Li₃B₂O₄F [No. 15] was studied in PBEsol, where its density ρ equals 2.41 g/cm³.
epsilon-cobalt monosilicide was studied in r2SCAN+rVV10, where its magnetic moment equals 0.0 Bohr magnetons per atom.
Within r2SCAN, KIn2NbS4 [I-42m] is found to have a magnetic moment of 0.0 Bohr magnetons per atom.
lanthanum beryllate [No. 46] was studied in r2SCAN, where its magnetic moment equals 0.0 Bohr magnetons per atom.
Ge₃As₂Te₆ [No. 166] was studied in r2SCAN+D4, where its magnetic moment equals 0.0 Bohr magnetons per atom.
Within HISS, AlP [Cmc21] is found to have a band gap calculated with HISS of 3.22 eV and a calculated HISS minimum direct gap minus fundamental gap of 0.04 eV. Measurements on AlP (F-43m) find a band gap of 2.45 eV (300 K, indirect absorption edge).
Within HSEsol, SnTlCsBr₆ [No. 131] is found to have a calculated min. direct gap of 2.31 eV and a density ρ of 5.22 g/cm³.
Within r2SCAN, Bi₂ZnSr [No. 139] is found to have a bulk modulus K of 37 GPa.
Within HSE06, Hg₂Mg₂SF₆ [No. 227] is found to have a calculated VBM–CBM gap of 4.3 eV.
VLi₂F₅ [No. 15] was studied in r2SCAN+U, where its ΔEf equals -3.2 eV/atom.
Within HSE06, Na₂K₃Se₄I [No. 166] is found to have a calculated VBM–CBM gap of 2.0 eV.
ThI₃Cl [No. 76] was studied in r2SCAN+rVV10, where its volume per atom equals 36 Å3/atom.
GdLiO₂ [No. 14] was studied in HSE06, where its volume per atom equals 11 Å3/atom.
Within HSE06, HfAg₃KSe₄ [No. 215] is found to have a calculated min. direct gap of 2.84 eV, a density ρ of 5.13 g/cm³ and an energy relative to competing phases of -25 meV per atom.
BiHgCs [No. 63] was studied in PBE, where its magnetic moment equals 0.0 Bohr magnetons per atom.
Within r2SCAN+rVV10, Pb₂OF₂ [No. 132] is found to have a density ρ of 7.80 g/cm³, an energy relative to competing phases of 26 meV per atom and an energy of cohesion of 4.20 eV/atom. Experimentally, Pb2OF2 (P42/nmc) has a density of 8.16 g/cm³ (single crystal, measured density).